formula & symmetry & measured & method & result \\
\hline
Sr4BiNTe & P4/nmm & - & HSE06 & computed lowest direct bandgap 1.49 eV \\
MgGa2Te4 & I-4 & - & HSE06 & computed lowest direct bandgap 2.44 eV \\
SrNb8O14 & Pbam & - & HSE06 & computed lowest direct bandgap 0.92 eV \\
SrAs2O6 & P-31m & - & HSE06 & computed lowest direct bandgap 5.95 eV \\
BaYCuTe3 & Cmcm & - & HSE06 & computed lowest direct bandgap 1.52 eV \\
α-La2W2O9 & - & - & HSE06 & computed lowest direct bandgap 4.63 eV; computed band gap in the presence of spin-orbit coupling 4.61 eV; density ρ 7.44 g/cm3; energy relative to competing phases -5 meV atom⁻¹ \\
LiBaSbS3 & Pbam & - & HSE06 & computed lowest direct bandgap 2.84 eV; computed band gap in the presence of spin-orbit coupling 2.75 eV \\
FeSi-type RuSi & - & band gap = 0.26 eV (electrical transport) & HSE06 & computed lowest direct bandgap 0.83 eV \\
Mg2ZnTe3 & Cc & - & HSE06 & computed lowest direct bandgap 2.93 eV \\
Mg2CdTeSe2 & Cmc21 & - & HSE06 & computed lowest direct bandgap 2.77 eV \\
ZnGaAlTe4 & I-4 & - & HSE06 & computed lowest direct bandgap 2.00 eV; computed band gap in the presence of spin-orbit coupling 1.57 eV \\
Mg3Ga2Se6 & R3 & - & HSE06 & computed lowest direct bandgap 2.34 eV; computed band gap in the presence of spin-orbit coupling 2.29 eV; density ρ 3.88 g/cm3; energy relative to competing phases 40 meV atom⁻¹ \\